First-principles data

Formula & Space group & experiment & Method & Result \\
\hline
AsIn$_{4}$NP$_{2}$ & P-42m, tetragonal & - & DFT (LDA) & alloy formation enthalpy from the P-43m parent compounds In$_{4}$AsP$_{3}$ and In$_{4}$AsN$_{3}$ 51.04 meV/atom \\
Sb2SeTe2 & Cm & Sb2SeTe2 (alloy, R-3m): band gap 0.42 eV (98 K, FTIR) & DFT-PBE & calculated band-gap energy 0.20 eV \\